- trigonal AlInGa2O6 (P-3m1, no. 164): RPBE calculated band gap 2.3 eV
- rhombohedral BiSbSTe2 (R3m, no. 160): PET-MAD-S 1.6 (machine-learned potential) (remark: doubtful: it includes the strain energy of another functional's geometry) formation energy -0.2 eV/atom
- orthorhombic Ca2NiGe3 (Pnnm, no. 58): GGA-PBE volume 21 Å³/atom
- cubic LiPdIn2 (Fm-3m, no. 225): LDA density of states within about 0.2 eV of the Fermi level 0.266 states/eV per atom, mean Fermi velocity 10.34 10⁵ m/s
- hexagonal InGaSeTe (P-6m2, no. 187), +1% biaxial (0001) strain at constant perpendicular cell length: PET-OMat-S+D3(BJ) (machine-learned potential) lowest optical phonon at the zone centre (negative if imaginary) 16.11 cm⁻¹
- spinel MgTi2O4: CHGNet 0.3.0 (machine-learned potential) volume 11 Å³/atom
- hexagonal InS (P63/mmc, no. 194): MS2 calculated band gap 0.0 eV; vs experiment: InS (β, orthorhombic, Pnnm): band gap = 2.07 eV (indirect)
- tetragonal Sr2BiNbO6 (P4/mmm, no. 123): r²SCAN volume 15 Å³/atom
- I-AuBr (I41/amd, no. 141), +2% isotropic strain within the (110) plane: r2SCAN+D3(BJ) mean electronic relative permittivity 5.107
- LaTe3, sheet, +0.5% biaxial strain in its plane: GGA-PBE work function 5.1 eV
- monoclinic Si (C2/m, no. 12), [100] axis strained uniaxially by +2.4%: PET-MAD-S 1.6 (machine-learned potential) (remark: without LO-TO splitting) highest zone-center phonon frequency 529 cm-1; vs experiment: unstrained Si (Fd-3m): highest zone-centre phonon = 521 cm⁻¹ (at room temperature, by Raman spectroscopy)
- monoclinic ZrNb2N3 (C2/m, no. 12): GGA-PBEsol calculated band gap 0.0 eV
- orthorhombic CuSn3O4 (Fmm2, no. 42): PBE+D3(BJ) longest distance from Cu to its first shell of neighbours 1.953 Å
- rhombohedral TiFeO3 (R3c, no. 161): BLYP (remark: not the ground state) net magnetic moment 0.8 μB/atom
- orthorhombic CaMgAsI (Pmm2, no. 25): GGA-PBEsol volume 36 Å³/atom
- zinc blende ZnSe (F-43m, no. 216), -3% isotropic strain within the (001) plane: GGA-PBE (remark: without LO-TO splitting) highest zone-center phonon frequency 210 cm-1; vs experiment: unstrained ZnSe (zinc blende, F-43m): highest zone-centre phonon = 205 cm⁻¹ (powder, 300 K, Raman scattering)
- tetragonal NaSr2CBr (P4mm, no. 99): GGA-PBE formation energy -0.2 eV/atom
- orthorhombic Ti2TaWAl8 (Imm2, no. 44), [100] axis strained uniaxially by +0.75%: GGA-PBEsol longest distance from Ta to its first shell of neighbours 3.091 Å, mean transverse strain -0.215 %
- trigonal Sn5Si7 (P3m1, no. 156), +0.8% isotropic strain within the (10-10) plane: GGA-PBE energy relative to the unstrained cell 0.512 meV/atom, mean in-plane stress, positive in tension 0.692 GPa
- rhombohedral ordered AlP0.5As0.5 (R3m, no. 160): GFN1-xTB (tight binding) bulk modulus 68 GPa
- hexagonal GeSi2C3 (P63mc, no. 186), -1.6% isotropic strain within the (11-20) plane: GLLB-SC mean electron effective mass 0.43 m_e
- ordered InSe0.5S0.5, 2D sheet, +4% in-plane uniaxial strain perpendicular to the shortest lattice vector, other dimensions fixed: GGA-PBEsol ionization energy 6.0 eV
- cubic MoPtSi (F-43m, no. 216): GGA-PBE (remark: without LO-TO splitting) highest zone-center phonon frequency 246 cm-1
- trigonal NbWS3Se (P3m1, no. 156), -2% isotropic strain within the (0001) plane: LDA density of states within about 0.2 eV of the Fermi level 0.482 states/eV per atom
- InGaO3 (Cm), -1.5% uniaxial strain along [010]: HSE06@PBE calculated smallest direct gap 2.871 eV; vs experiment: unstrained InGaO3 (β-Ga2O3 type, C2/m): band gap = 3.3 eV (approximate)
- WMo3Te8 (P-6m2), +3% uniaxial strain along [1-100]: r2SCAN+rVV10 hole mass (harmonic mean over directions) 1.288 m_e
- trigonal In3P2As (P3m1, no. 156): r²SCAN volume 27 Å³/atom
- Hf3Si3N8 (Pm): GGA-PBE (remark: doubtful) hole mass (harmonic mean over directions) 1.712 m_e
- hexagonal BN (P63/mmc, no. 194), +1% biaxial (0001) strain at constant perpendicular cell length: rVV10 energy relative to the unstrained cell 5.844 meV/atom, mean in-plane stress, positive in tension 9.988 GPa
- tetragonal SnMgO2 (P4mm, no. 99): PBE+D3(BJ) lattice constant a 3.868 Å, lattice constant c 4.596 Å, density 4.226 g/cm³, mean distance to the nearest neighbour 2.058 Å, shortest distance from Sn to its first shell of neighbours 2.218 Å, longest distance from Sn to its first shell of neighbours 2.218 Å
- rhombohedral NaBiRu2O6 (R3, no. 146): MACE-MPA-0 (machine-learned potential) bulk modulus 123 GPa
- rhombohedral CuNbO3 (R-3c, no. 167), [11-20] axis strained uniaxially by -2%: GGA-PBE (remark: doubtful: the gap is so narrow that the bands may be inverted) hole mass (harmonic mean over directions) 2.566 m_e